Computed values

crystal  symmetry  system  theory  remark  result  lab value
Hf₄P₂Se₃OCl₂  -  freestanding sheet  HSE06@PBE  -  computed smallest direct gap 0.998 eV  -
rhombohedral YGa₃O₆  R3  -  r2SCAN meta-GGA  -  atomic volume 10.6 A^3/atom  -
orthorhombic TiVSi₄  F222  -  r2SCAN meta-GGA  -  largest Si–ligand distance in the first coordination shell 2.748 Å  -
tetragonal Sb₄N₅  I4/m  -  r2SCAN meta-GGA  -  density of states within about 0.2 eV of the Fermi energy 0.236 states/eV per atom  -
orthorhombic InGaNSb  Pmm2  -  DFT (PBE)  -  ΔE_f 0.11 eV per atom  -
monoclinic InP₃O₉  Cc  -  DFT (PBE)  -  a-axis length 13.81 Å; lattice constant b 6.694 Å; unit-cell edge length c 9.849 Å; ρ 3.227 g/cm3; avg. NN distance r_NN 1.572 Å; lattice parameter β (conventional cell) 127.4 degrees  density = 3.44 g/cm³ (monoclinic, calculated from lattice parameters)
PbGe3  P3m1  -  DFT-LDA  -  single-crystal elastic constant C33 120.7 GPa; single-crystal elastic constant C44 30.15 GPa  -
monoclinic InAlN₂  Cm  biaxial ε_∥ = +1.6%, (001) plane  revTPSS  -  computed smallest direct gap 1.018 eV  Al0.5In0.5N (alloy, wurtzite, P63mc): optical gap = 2.56 eV (film, sputtered on sapphire, degenerate n-type 10^20-10^21 cm-3, Burstein-Moss shifted)
orthorhombic Ca₂In₂O₅  Ima2  -  r2SCAN meta-GGA  -  electron effective mass m* 0.35 m₀  -
wurtzite InSb  -  biaxial ε_∥ = -1%, (0001) plane  r2SCAN meta-GGA  -  a-axis length 4.578 Å; unit-cell edge length c 7.645 Å; ρ 5.662 g/cm3; avg. NN distance r_NN 2.819 Å; min. Sb–1NN distance 2.819 Å; largest Sb–ligand distance in the first coordination shell 2.841 Å  InSb (P63mc): a = 4.571, c = 7.522 Å (nanostructure, X-ray diffraction); unstrained InSb (F-43m): density = 5.77 g/cm³ (300 K)
NaLaZr2O6  Imm2  -  DFT (PBEsol)  doubtful: it includes the strain energy of another functional's geometry  energy difference ΔE with respect to the I4̄2m phase -12.76 meV atom⁻¹  -
rhombohedral CoAl  R3̄m  R3̄m ordered phase  DFT (PBE)  -  a-axis length 2.715 Å; unit-cell edge length c 11.69 Å; ρ 5.739 g/cm3; avg. NN distance r_NN 2.500 Å  CoAl (B2, Pm-3m): density = 6.14 g/cm³ (from lattice parameters)
tetragonal K₃SbNb₂O₉  P4/mmm  -  DFT (PBE)  -  ρ 4.836 g/cm3; avg. NN distance r_NN 2.176 Å; a-axis length 4.027 Å; unit-cell edge length c 12.04 Å; average nearest-neighbor distance at the 6-coordinate Sb site 2.013 Å  -
hexagonal SnMoS₄  P6̄m2  biaxial ε_∥ = -0.75%, (0001) plane  PBE+D3(BJ)  doubtful: the gap is so narrow that the bands may be crossed or inverted  computed E_g 0.13 eV  -
monoclinic Ge₃SiO₈  C2  +3% [100] uniaxial strain  DFT (PBEsol)  -  computed smallest direct gap 3.559 eV  -
hexagonal Ti₆SeS₅  P6̄m2  -  r²SCAN+rVV10  -  computed E_g 0.00 eV  -
rhombohedral TaZrCN  R3m  -  DFT (PBE)  -  density of states within about 0.2 eV of the Fermi energy 0.292 states/eV per atom; Fermi-surface average of v_F 7.792 10⁵ m/s  -
B2 NiAl  -  biaxial ε_∥ = +1.5%, (111) plane  DFT-LDA  -  density of states within about 0.2 eV of the Fermi energy 0.405 states/eV per atom; Fermi-surface average of v_F 7.136 10⁵ m/s; E(ε) − E(0) 6.603 meV atom⁻¹; mean in-plane stress (negative in compression) 5.935 GPa  -
tetragonal Sr₂HfPbO₆  I4/m  -  r2SCAN meta-GGA  -  electron effective mass m* 0.40 m₀  -
monoclinic Zn₄BiVO₈  C2/m  -  PBE+U  -  largest on-site spin moment 0.960 μB  -
Mg2LaMnAl2  Cmcm  -  DFT (PBE)  -  atomic volume 22.0 A^3/atom  -
MnFeCo6  P4/mmm  -  MEAM (force field)  -  lowest ω_opt(Γ) (< 0 if imaginary) 136.2 1/cm  -
monoclinic Ta₆MnCoC₈  C2/m  -  MACE-MPA-0 (machine-learned potential)  -  bulk modulus K 344 GPa  -
tetragonal HfGeTiSiO₈  I4̄m2  at p = 20 GPa  HSE06 hybrid DFT  -  computed smallest direct gap 3.654 eV  -
tetragonal GaAlBi₂  P4̄m2  -  DFT-LDA  -  atomic volume 31.5 A^3/atom  -
HgSnAsBi  R3m  at 2 GPa  optB88-vdW  -  density of states within about 0.2 eV of the Fermi energy 0.367 states/eV per atom  -
L12 Fe₃Ni  Pm3̄m  +1% [001] uniaxial strain  WC  -  density of states within about 0.2 eV of the Fermi energy 1.425 states/eV per atom; Fermi-surface average of v_F 2.563 10⁵ m/s; spin polarisation near the Fermi level 20.98 %; largest on-site spin moment 1.790 μB  -
Cd3F2Br2Cl2  Fmmm  +1% uniaxial strain along [001]  CHGNet 0.3.0 (machine-learned potential)  -  atomic volume 30.3 A^3/atom  -
Ga5Al3As2Sb6  Pm  +2.4% uniaxial strain along [010]  DFT (PBEsol)  -  largest As–ligand distance in the first coordination shell 2.559 Å; average strain perpendicular to the loading direction -0.635 %  -
SnPtSe4  P3m1  on the lattice of SnPtS4  DFT (PBEsol)  -  density of states within about 0.2 eV of the Fermi energy 0.133 states/eV per atom  -
AuCu I  -  biaxial ε_∥ = +1%, (001) plane  r2SCAN meta-GGA  without LO-TO splitting  top zone-centre optical mode 191 1/cm  -
monoclinic TaNbO₄  P2₁/c  -  LAK  doubtful: it includes the strain energy of another functional's geometry  ΔE_f -2.88 eV per atom  -